DFT results

Compound, Symmetry, Case, Method, Remark, Result, measured
InGaAsSb, Pmm2, at 3 GPa, mBJ, -, calculated electronic band gap 0.32 eV, -
Zr4PtZn, "C2/m, no. 12", under biaxial strain of -1% in the (001) plane, MACE-MPA-0 (machine-learned potential), -, mean atomic volume 20.0 Å³/atom, -
FeB-type TiSi, Pnma, at 10 GPa, DFT-PBE, -, maximum first-shell bond length around silicon 2.711 Å; change in cell volume -5.909 %, -
3C-SiC, F-43m, "+2% uniaxial strain along [001], other dimensions held", DFT (r2SCAN), -, calculated Eg^dir 5.014 eV, "unstrained SiC (3C, F-43m): smallest direct gap 5.8 eV (X5v-X1c critical point transition, assigned with band calculation, reflectivity)"
wurtzite indium(III) arsenide, -, -, PBE+D3, without LO-TO splitting, highest phonon wavenumber at q = 0 (without LO–TO splitting) 208 cm^-1, "InAs (P63mc): highest zone-centre phonon 217.2 cm⁻¹ (nanostructure, 78 K, Raman scattering)"
Si (silicon), -, atomically thin sheet, PBE+D3(BJ), without LO-TO splitting, highest phonon wavenumber at q = 0 (without LO–TO splitting) 591 cm^-1, -
GaVC2, P3m1, +2% biaxial strain in the (0001) plane, DFT (LDA), "doubtful: the average over energy may be far from the value at the Fermi level itself, and can even change the other way", density of states within about 0.4 eV of the Fermi energy 0.382 states/eV per atom, -
4H-zinc sulphide, -, -, DFT-PBEsol, -, mean atomic volume 19.2 Å³/atom, "volume 19.81 Å³/atom (4-layer polytype, diffraction)"
Cu2CoSnTe4, "C2, no. 5", -, DFT-PBE, -, theoretical density 5.964 g/cm³; nearest-neighbor distance averaged over all atoms 2.594 Å; lattice parameter a 8.623 Å; b 12.18 Å; lattice constant c 6.096 Å; conventional unit cell angle β 134.8 deg, -
HfNbN2, "P-6m2, no. 187", at the lattice parameters of HfMoN2, DFT-PBE, -, minimum optical phonon frequency ω_min at the Γ point (imaginary modes negative) 141.4 cm^-1, -
ordered Cd0.5Zn0.5SnO3, "R3, no. 146", "23% unlike-species pairs, R3 ordering", DFT-PBE, -, formation energy from the elements -1.40 eV/atom, -
CuInO2 (copper indium oxide), "P4mm, no. 99", pressurized to 6 GPa, DFT-PBEsol, -, calculated electronic band gap 0.00 eV, -
ZrTiO4, Pmma, -0.75% uniaxial strain along [010], DFT-PBEsol, -, hole effective mass (harmonic mean over directions) 1.770 m0; E(ε) − E(0) 0.558 meV atom⁻¹; uniaxial stress σ (positive in tension) -1.752 GPa, -
B2 ruthenium aluminide, "Pm-3m, no. 221", under biaxial strain of -2% in the (001) plane, DFT-PBEsol, without LO-TO splitting, highest phonon wavenumber at q = 0 (without LO–TO splitting) 341 cm^-1, -
Sn2SSe, Pmn21, -1% biaxial strain in the (010) plane, rev-vdW-DF2, -, maximum first-shell bond length around tin 2.801 Å; ε⊥ (normal to the (010) plane) 0.493 %, -
Ge2Si, "P3m1, no. 156", uniaxially strained by -2% along [11-20], DFT (r2SCAN), -, mean atomic volume 21.5 Å³/atom, -